First-principles data

Q: What does hybrid DFT (HSE06) give for the (110) surface of La4PdAg3 (space group P4/mmm) (7.9 Å film) (remark: doubtful: it includes the strain energy of another functional's geometry)?
A: The surface energy is 0.8 J/m².

Q: What does BLYP give for the (110) surface of ordered Ga0.5Al0.5Sb (space group #122) (17.4 Å film)?
A: The electron affinity is 3.7 eV.

Q: What does hybrid DFT (HSE06) give for WAlO4 (space group #12)?
A: The calculated widest gap near the Fermi level is 2.341 eV and the calculated gap between filled and empty levels is 2.341 eV.

Measurements on bulk MgSnN2 (alloy, Fm-3m) find a band gap of 2.3 eV.
Task: estimate the hybrid DFT (HSE06) result for the (100) surface of orthorhombic MgSnN2 (14.8 Å film).
Answer: calculated band gap 1.3 eV

Q: What does DFT (r2SCAN) give for Cu substituting for Zn in FeZnO3 (space group R-3) (1 in 8) (remark: doubtful)?
A: The net spin moment of the cell is 31 μB.

Task: estimate the DFT-PBEsol result for neutral yttrium on the indium site (Y_In) (site 1 of 2) in YSc3In2N6 (space group #156) (48-atom cell).
Answer: calculated widest gap near the Fermi level 0.494 eV and calculated gap between filled and empty levels 0.494 eV

Q: What does r²SCAN+SOC give for Co3Se4 (space group I41/amd)?
A: The density of states within about 0.4 eV of the Fermi level is 0.716 states/eV per atom.

Q: What does hybrid DFT (HSE06) give for GaAl3P2Sb2 (space group #8)?
A: The density is 3.851 g/cm³, the mean distance to the nearest neighbour is 2.447 Å, the lattice constant a is 13.69 Å, the lattice constant b is 4.105 Å, the lattice constant c is 7.106 Å and the β of the conventional cell is 99.99 °.